DFT results

vacancy-ordered double perovskite Cl$_6$Cs$_2$Pt, at 2 GPa by HSE06@PBE → computed E$_g$ (direct) 3.141 eV; vs lab value: Cl6Cs2Pt (Fm-3m) at ambient pressure: optical gap = 2.16 eV (powder)
Pb$_2$SSe$_2$Zn (P3m1, #156) by M06-SX → computed E$_g$ (direct) 1.827 eV
BeO (beryllium oxide) (Pm$\bar{3}$n, #223) by DFT-r2SCAN → computed E$_g$ (direct) 5.777 eV; vs lab value: BeO (P63mc): band gap = 10.6 eV
GeLi$_4$N$_6$SnSr$_3$ (Cm, #8) by DD-r2SCANH → computed E$_g$ (direct) 3.685 eV